Calculated properties

| Compound | Symmetry | System | Method | Remark | Result | experiment |
|---|---|---|---|---|---|---|
| GaAl2As3 | Cmcm | - | PBE | - | longest distance from Ga to its first shell of neighbours 2.490 Å | - |
| monoclinic HfO2 | P2_1/c | +0.8% uniaxial strain along [010] | HSE06+D3(BJ) | - | calculated smallest direct gap 5.723 eV | unstrained HfO2 (monoclinic, P21/c): smallest direct gap = 5.61 eV (powder, 300 K, diffuse reflectance) |
| ZnF2 | Fm-3m | - | PBE | - | density 5.231 g/cm³; mean distance to the nearest neighbour 2.201 Å; lattice constant a 5.082 Å; mean distance from the Zn site to its 8 nearest neighbours 2.201 Å | ZnF2 (rutile, P42/mnm): density = 4.95 g/cm³ (296 K, X-ray density) |
| zinc-blende AlP | F-43m | +2% biaxial strain in the (111) plane | HSE06@PBE | - | calculated band gap 2.18 eV | unstrained AlP (F-43m): band gap = 2.45 eV (300 K, indirect) |
| La3TiAl2O9 | P4/mmm | - | PBEsol | - | volume 11.2 Å³/atom | - |
| AuPdSn2 | P-31m | - | PBE | - | volume 22.3 Å³/atom | - |
| Bi2TiFeO6 | Amm2 | -3% biaxial strain in the (001) plane | PBE | - | net magnetic moment 0.40 μB/atom | - |
| S | P3_121 | +1.5% biaxial strain in the (0001) plane | PBE+D3(BJ) | - | strain normal to the (0001) plane -0.247 % | - |
| Mg4Zn3O7 | R-3m | +3% uniaxial strain along [1-100] | PBEsol | - | calculated band gap 1.81 eV | - |
| ordered In0.5Al0.5N | P3m1 | +1.5% uniaxial strain along [0001] | PET-OMat-S (machine-learned potential) | - | energy relative to the unstrained cell 2.317 meV/atom; uniaxial stress, positive in tension 3.802 GPa | - |
| 4H-SiC | - | - | PBEsol | - | energy relative to the R3m structure -0.11 meV/atom | - |
| PtNi5Ge2Si4 | Pm | -1.5% biaxial strain in the (010) plane | MACE-MPA-0 (machine-learned potential) | - | volume 12.5 Å³/atom | - |
| ordered InTe0.5Se0.25S0.25 | P3m1 | P3m1 order with 25% unlike pairs | PBE+D3(BJ) | - | lattice constant a 4.132 Å; lattice constant c 16.90 Å; density 5.487 g/cm³; mean distance to the nearest neighbour 2.714 Å | - |
| ordered InP0.5As0.5 | R3m | - | rSCAN | - | energy relative to the Cm structure 2.28 meV/atom | - |
| W2MoO9 | Cmmm | - | WC | - | formation energy -2.19 eV/atom | - |
| ordered PdGe0.5Si0.5 | P2_1/m | +2.25% biaxial strain in the (010) plane | PBE | - | density of states within about 0.2 eV of the Fermi level 0.277 states/eV per atom | - |
| TaSi5C6 | Pm | - | MACE-MPA-0 (machine-learned potential) | - | volume 11.2 Å³/atom | - |
| ordered Cd0.25Zn0.75S0.875Se0.125 | Cm | -0.75% biaxial strain in the (010) plane | PET-MAD-S 1.6 (machine-learned potential) | - | energy relative to the unstrained cell 0.849 meV/atom; mean in-plane stress, positive in tension -0.857 GPa | - |
| PdNi | Pm-3m | - | PBE | - | volume 13.3 Å³/atom | - |
| Sr2CaO3 | P-3m1 | - | WC+SOC | - | mean electron effective mass 0.53 m_e | - |
| orthorhombic PtSi | Pnma | -1.5% biaxial strain in the (001) plane | PBEsol | - | density of states within about 0.2 eV of the Fermi level 0.242 states/eV per atom; energy relative to the unstrained cell 6.361 meV/atom; mean in-plane stress, positive in tension -4.481 GPa | - |
| face-centered cubic Ni | - | spins alternating (001) planes | PBEsol | - | resistivity times mean free path, ρλ (along c) 2.905 10⁻¹⁶ Ω m²; energy relative to the ferromagnetic start 56.63 meV per Ni atom | - |
| CuPt-ordered InGaP2 | R3m | - | MACE-MPA-0 (machine-learned potential) | - | volume 23.9 Å³/atom | - |
| Ta2V3Si | P6_3/mmc | +4.5% biaxial strain in the (0001) plane | PBEsol | - | density of states within about 0.4 eV of the Fermi level 1.069 states/eV per atom | - |
| Ta2O5 | C2/m | -0.5% biaxial strain in the (001) plane | optB88-vdW | doubtful | hole mass (harmonic mean over directions) 1.340 m_e | - |
| MgPb3 | Pm-3m | - | TPSS | - | volume 28.7 Å³/atom | - |
| PdCo3Ge4 | Pm | - | LAK | - | density of states within about 0.2 eV of the Fermi level 0.379 states/eV per atom | - |
| SnSi3O8 | Immm | - | r2SCAN+D3(BJ)-ATM | - | formation energy -2.55 eV/atom | - |
| MnCo3 | P2/m | - | PBE | - | formation energy 0.09 eV/atom | - |
| ZrNb2MoN4 | P-3m1 | -2% biaxial strain in the (11-20) plane | PBEsol | - | volume 10.5 Å³/atom | - |
| Zr2S3Se | P3m1 | - | LDA | - | volume 21.7 Å³/atom | - |
| rubidium-intercalated graphite (RbC8) | - | -2.25% uniaxial strain along [010], other dimensions held | PBE+D3 | doubtful | density of states within about 0.4 eV of the Fermi level 0.181 states/eV per atom | - |